Calculated properties

With HSE06, we obtain for the cubic Na₂LiRhH₆ (110) surface (Fm3̄m) (slab thickness = 10.2 Å) a surface energy of 0.52 J/m2.
Calculations on a Cr-on-Nb substitution in MAX-phase Nb₂GaC (1/16 substitution) with r2SCAN yield a lattice constant a of 3.133 Å, a lattice constant c of 13.41 Å, a mean distance from the doped site to its 3 nearest neighbours of 2.028 Å and a change in volume per atom of -1.378 %.
Calculations on tetragonal Sn₃AsTe₂ (I4/mmm) with PBEsol yield a shear modulus (Hill average) of 16.39 GPa, a Young's modulus (Hill average) of 44.44 GPa, an elastic constant C11 of 79.78 GPa, an elastic constant C12 of 67.55 GPa, an elastic constant C13 of 19.43 GPa and an elastic constant C33 of 94.85 GPa.
Calculations on monoclinic Ti₂Fe₃Pt₄ (C2/m) with r2SCAN yield a density of states within about 0.2 eV of the Fermi level of 0.604 states/eV per atom, a spin polarisation near the Fermi level of -23.62 %, a shear modulus (Hill average) of 80.19 GPa, a Young's modulus (Hill average) of 212.7 GPa, a largest spin moment on one atom of 3.162 μB and a Poisson's ratio (Hill average) of 0.326.
Calculations on the tetragonal PbClI (100) surface (P4/nmm) (slab thickness = 7.1 Å) with r2SCAN yield an ionization energy of 6.69 eV.
With r2SCAN+SOC, we obtain for hexagonal Mg₃Y₃Ir₂Au (P6̄2m) (remark: doubtful: it includes the strain energy of another functional's geometry) an energy of formation of -0.72 eV/atom.
With HSEsol, we obtain for monoclinic VB₃ (C2/m) a calculated band gap of 0.00 eV.
Calculations on rock-salt InTe with MGGAC yield a density of states within about 0.4 eV of the Fermi level of 0.426 states/eV per atom.
Calculations on monoclinic Hf₄ZrTi₃O₄ (Cm) with vdW-DF-cx yield a density of states within about 0.4 eV of the Fermi level of 0.350 states/eV per atom.
With r2SCAN+rVV10, we obtain for the monoclinic HgPb₂Br₄ (001) surface (C2/m) (slab thickness = 7.2 Å) an electron affinity of 4.75 eV.
Calculations on monoclinic Ni₂ZnSn₃Pb (Cm) with r2SCAN yield an energy of formation of -0.07 eV/atom.
With PBEsol, we obtain for a neutral interstitial C atom in tetragonal Mg₂Rh₂Si (P4/mbm) (40 atoms per supercell) a density of states within about 0.4 eV of the Fermi level of 0.313 states/eV per atom.
With r2SCAN, we obtain for the tetragonal Fe₂Pd₃Au (110) surface (P4/mmm) (slab thickness = 7.7 Å) a net moment of 1.25 μB/atom.
Calculations on a P-on-As substitution in triclinic Ca₂AlGeAs (P1̄) (1/6 substitution) with r2SCANh yield a calculated widest gap near the Fermi level of 0.555 eV and a calculated gap between filled and empty levels of 0.555 eV.
Calculations on a neutral Fe-on-Ir antisite in cubic Fe₃Ir (Fm3̄m) (32 atoms per supercell) with r2SCAN yield a mean outward shift of the defect site's first shell of neighbours of -0.028 Å and a largest shift of a host atom of 0.028 Å.
Calculations on Zn substituting for Ga (site 2 of 3) in MnGa6 (Cmcm) (1 in 24) with HSE06 yield a density of states within about 0.4 eV of the Fermi level of 0.203 states/eV per atom.
Calculations on hexagonal UAu₂ (P6/mmm) with GAM (remark: not the ground state) yield a density of states within about 0.2 eV of the Fermi level of 1.788 states/eV per atom, a mean Fermi velocity of 2.002 10⁵ m/s, a spin polarisation near the Fermi level of 57.24 % and a largest spin moment on one atom of 2.970 μB. As measured, UAu2 (P6/mmm) has an ordered moment of 1 μB (for U, 2 K, magnetometry and neutron diffraction).
Calculations on the orthorhombic K₂Pd₃Te₄ (001) surface (Fmmm) (slab thickness = 6.7 Å) with MACE-MPA-0 (machine-learned potential) yield a surface energy of 0.06 J/m2.
Calculations on a neutral As-on-Zn antisite in monoclinic LaZnHfAs₃ (P2₁/m) (24-atom cell, μ_i = μ_i(pure element)) with optB88-vdW (remark: doubtful: it includes the strain energy of another functional's geometry) yield a defect formation energy of 1.89 eV.
Calculations on a Nb-on-vanadium substitution in α-Cu₃V₂O₈ (1/4 substitution) with HSE06 yield a calculated widest gap near the Fermi level of 2.848 eV, a calculated gap between filled and empty levels of 2.848 eV, a net spin moment of the cell of 6 μB and a largest spin moment on one atom of 0.758 μB. In the lab, undoped Cu3V2O8 (P-1) shows a band gap of 2.18 eV (powder, diffuse reflectance).
Calculations on the trigonal RbMgSbBr₆ (112̄0) surface (P312) (slab thickness = 3.5 Å) with r2SCAN (remark: doubtful: the cell's symmetry or starting geometry may have kept it from a lower structure) yield an electron affinity of 4.24 eV.
With PBEsol, we obtain for monoclinic Mg₂Sn₃GeO₆ (Cm) an energy of formation of -1.64 eV/atom.
Calculations on a Pt-on-Ni substitution in tetragonal Mn₂IrCo₂NiGa₂ (P4̄m2) (1/4 substitution) with PBEsol yield a density of states within about 0.4 eV of the Fermi level of 0.524 states/eV per atom, a spin polarisation near the Fermi level of 35.20 %, a net spin moment of the cell of 35.74 μB and a largest spin moment on one atom of 3.114 μB.
With PBEsol+DMFT, we obtain for the hexagonal Mn₅Ni (101̄0) surface (P6̄2m) (slab thickness = 7.4 Å) a largest lasting moment of a d shell in the paramagnet of 3.627 μB and a largest instantaneous moment of a d shell of 3.761 μB.